Computed values

UMoB₄ (Cmmm, no. 65) by r2SCAN -> atomic volume 11 A^3/atom
Ag₂TcI₂Cl₄ (I4/mmm, no. 139) by r2SCAN+rVV10 -> atomic volume 27 A^3/atom
Tl2Ag2TiS4 (I-42m) by r2SCAN+rVV10 -> atomic volume 28 A^3/atom
SrBeCm₂O₅ (I4/mcm, no. 140) by r2SCAN -> atomic volume 13 A^3/atom
2H-barium manganite (P6₃/mmc, no. 194) by PBE -> atomic volume 14 A^3/atom [measured: volume 13.54 Å³/atom (diffraction)]
MgMn₂MoO₆ (R3, no. 146) by r2SCAN -> atomic volume 11 A^3/atom
CaHg₃ (Pm3̄m, no. 221), NSP calculation by r2SCAN -> atomic volume 25 A^3/atom
titanium trichloride (Pm3̄m, no. 221) by rev-vdW-DF2 -> atomic volume 27 A^3/atom [measured: TiCl3 (R-3): volume 24.04 Å³/atom (diffraction)]
barium hexathiohypodiphosphate (P2₁/c, no. 14) by r2SCAN+rVV10 -> atomic volume 26 A^3/atom [measured: volume 25.44 Å³/atom (diffraction)]
La₂Fe₂Si₂C (C2/m, no. 12) by r2SCAN -> atomic volume 18 A^3/atom
alpha-ZrNCl (Pmmn) by HSE06+D3 -> atomic volume 19 A^3/atom [measured: ZrNCl (R-3m): volume 17.29 Å³/atom (diffraction)]
ZrNi₂Zn₃ (P6/mmm, no. 191) by r2SCAN -> atomic volume 14 A^3/atom